DFT results

Th3Sb4 in I-43d | HSE06 hybrid DFT | mean atomic volume: 29.7 A^3/atom; vs experimental value: volume = 29.51 Å³/atom (diffraction)
lithium niobite (LiNbO2) | r²SCAN+rVV10 with independent particles and HSE06's gap | polarization-dependent absorption edge shift: 0.52 eV | ion-clamped dielectric constant within the independent-particle approximation (IPA): 7.79 | theoretical maximum solar cell efficiency for a film 500 nm thick: 14.1 % | optical absorption coefficient α at 589 nm: 0.00 per μm
tetragonal GeIn2S in I-42d, no. 122 | HSE06+D3 | total magnetic moment per atom: 0.00 μB per atom
monoclinic bismuth iron chromium oxide in Pc, no. 7 | r²SCAN+U | mean atomic volume: 12.1 A^3/atom
orthorhombic FeMnSi4 in Cmce, no. 64, double counting: fixed, bands: r2scan, kelvin: 600 | r²SCAN+DMFT at 600 K with a fixed double counting, paramagnetic, with an assumed rate for phonons | DMFT resistivity at 600 K: 566 μΩ-cm
tetragonal Bi2MnO4 in P4/ncc, no. 130 | r²SCAN+U | modulus of elasticity in shear: 15 GPa | Young's modulus: 39 GPa
orthorhombic BeS2Zn in Pmc2_1, no. 26, (110) surface plane | r2SCAN meta-GGA | surface energy γ: 0.52 J m-2
hexagonal BiGaIn2O5 in P-6m2, no. 187, (11-20) surface plane | r2SCAN meta-GGA | surface energy γ: 1.07 J m-2
tetragonal bismuth copper selenium oxide in P4/nmm, no. 129 | r²SCAN+rVV10 with the gap of HSE06, with independent particles | extinction coefficient k of the film at 248 nm: 1.46 | 248 nm refractive index (RI) of the film: 2.62
cubic HfRu2Si in Fm-3m, no. 225 | HSE06 hybrid DFT | calculated Eg^dir: 0.92 eV
rhombohedral CuIr2LiSn2Zr2 in R3m, no. 160, temperature: 600, bands: hse06, carriers: holes, doping: 19 | strained cells' stresses (r²SCAN+rVV10) | longitudinal (P-wave) modulus fed into AMSET: 232 GPa
cubic IrSbTh in F-43m, no. 216 | r2SCAN meta-GGA | mean atomic volume: 25.5 A^3/atom